First-principles data

FeSO4 (space group Pnma) | r2SCAN+U | formation enthalpy -1.6 eV atom⁻¹ [measured: FeSO4 (orthorhombic): formation enthalpy = -927.6 kJ/mol (298 K)]
CsTmCdTe3 (space group Cmcm) | B3LYP | formation enthalpy -1.3 eV atom⁻¹
CsLu7S11 (space group Cmce) | DFT-PBEsol | formation enthalpy -2.0 eV atom⁻¹
bixbyite Dy2O3 | B3LYP | formation enthalpy -3.9 eV atom⁻¹ [measured: formation enthalpy = -1863.1 kJ/mol (298 K)]
SrBi2O6 (space group P-31m) | SCAN | formation enthalpy -1.4 eV atom⁻¹
RhGa3 (space group P42/mnm) | r2SCANh | formation enthalpy -0.5 eV atom⁻¹ [measured: formation enthalpy = -179 kJ/mol (by direct synthesis calorimetry)]
ScSI (space group Pmmn) | hybrid DFT (HSE06) | formation enthalpy -1.9 eV atom⁻¹
alpha-NiS (space group P63/mmc) | OFR2 | formation enthalpy -0.3 eV atom⁻¹ [measured: formation enthalpy = -92.8 kJ/mol (NiAs type, 298 K)]
Li(H2SeO3)(HSeO3) (space group Pc) | rev-vdW-DF2 | formation enthalpy -1.1 eV atom⁻¹ [measured: formation enthalpy = -1371.7 kJ/mol (single crystal, 298.15 K, solution calorimetry)]
EuSe2 (space group I4/mcm) | vdW-DF3-opt2 | formation enthalpy -1.4 eV atom⁻¹
otavite (CdCO3) | LAK | formation enthalpy -1.6 eV atom⁻¹ [measured: formation enthalpy = -752.1 kJ/mol, or -1.559 eV/atom (powder, 298.15 K)]
wurtz-stannite Cu2MgSiS4 | revPBE | formation enthalpy -0.7 eV atom⁻¹